{"compound": "monoclinic ordered In0.5Sc0.5N", "space_group": "C2/m", "method": "PET-OMAD-S (machine-learned potential)", "mean atomic volume [A^3/atom]": 12}
{"compound": "orthorhombic ordered Hf0.25Ti0.75Si", "space_group": "Pmc21", "method": "PET-OMAD-S (machine-learned potential)", "mean atomic volume [A^3/atom]": 15}
{"compound": "tetragonal ZrNF", "space_group": "P4/nmm", "method": "SevenNet-0 (machine-learned potential)", "mean atomic volume [A^3/atom]": 13}
{"compound": "monoclinic AuNaTe4", "space_group": "P2/c", "method": "r2SCAN", "mean atomic volume [A^3/atom]": 33}
{"compound": "2H-CuGaO2", "space_group": "P63/mmc", "method": "MACE-MPA-0 (machine-learned potential)", "mean atomic volume [A^3/atom]": 11, "experimental value": "CuGaO2 (R-3m): volume = 11.32 Å³/atom (diffraction)"}
{"compound": "orthorhombic NbTa5IrPt", "space_group": "Pmm2", "method": "vdW-DF-cx", "mean atomic volume [A^3/atom]": 17}
{"compound": "GaN", "method": "PBE", "mean atomic volume [A^3/atom]": 12, "experimental value": "volume = 11.52 Å³/atom (diffraction)"}
{"compound": "monoclinic ordered GeSe0.75Te0.25", "space_group": "Pm", "system": "(001) plane strained biaxially by -1.2%", "method": "LDA", "remark": "doubtful: it relaxed to a cell whose proportions differ from the given one's by over 8%", "mean atomic volume [A^3/atom]": 22}
{"compound": "monoclinic WZrS2Se2", "space_group": "Pm", "method": "GFN1-xTB (tight binding)", "remark": "doubtful: it relaxed to a cell whose proportions differ from the given one's by over 8%", "mean atomic volume [A^3/atom]": 20}
{"compound": "BaSnP2O8", "space_group": "C2/m", "system": "-4.5% uniaxial strain along [010]", "method": "MACE-MPA-0 (machine-learned potential)", "mean atomic volume [A^3/atom]": 15, "experimental value": "unstrained BaSnP2O8 (C2/m): volume = 14.13 Å³/atom (293 K, diffraction)"}
{"compound": "rhombohedral ordered PbS0.2Se0.4Te0.4", "space_group": "R3m", "system": "(0001) plane strained biaxially by -1.2%", "method": "PBEsol", "mean atomic volume [A^3/atom]": 29}
{"compound": "hexagonal Zr2TiC", "space_group": "P63/mmc", "system": "(0001) plane strained biaxially by -1.6%", "method": "PBEsol", "mean atomic volume [A^3/atom]": 17}
{"compound": "monoclinic YGa2AlN4", "space_group": "Cm", "method": "PBE", "mean atomic volume [A^3/atom]": 13}
{"compound": "BaTl2", "space_group": "P63/mmc", "method": "PBEsol", "mean atomic volume [A^3/atom]": 33}
{"compound": "orthorhombic PdNiGe2", "space_group": "Pmn21", "system": "(001) plane strained biaxially by +3.6%", "method": "PBE", "mean atomic volume [A^3/atom]": 16}
{"compound": "Lu3C2I", "space_group": "P-3m1", "method": "r2SCAN", "mean atomic volume [A^3/atom]": 19}
{"compound": "CrMoN2", "space_group": "P63/mmc", "method": "optB88-vdW", "mean atomic volume [A^3/atom]": 9}
{"compound": "orthorhombic ScPb2NbO6", "space_group": "Amm2", "method": "PBEsol", "mean atomic volume [A^3/atom]": 14}
{"compound": "Hf2TiO6", "space_group": "I4/mmm", "system": "at 16 GPa", "method": "MACE-MPA-0 (machine-learned potential)", "mean atomic volume [A^3/atom]": 10}
{"compound": "tetragonal In2GaAs3", "space_group": "I-4m2", "method": "PBEsol", "mean atomic volume [A^3/atom]": 26}
{"compound": "monoclinic ordered RbSr0.5Ca0.5Br3", "space_group": "P21/c", "method": "SevenNet-0 (machine-learned potential)", "mean atomic volume [A^3/atom]": 38}
{"compound": "tetragonal Cs2CuSbBr6", "space_group": "P4/mmm", "method": "PBEsol", "mean atomic volume [A^3/atom]": 32}
{"compound": "orthorhombic Ga4N3As", "space_group": "Pmm2", "method": "PET-OMat-S (machine-learned potential)", "mean atomic volume [A^3/atom]": 14}
{"compound": "cubic Ba2MgIrO6", "space_group": "Fm-3m", "method": "MACE-MPA-0 (machine-learned potential)", "mean atomic volume [A^3/atom]": 14}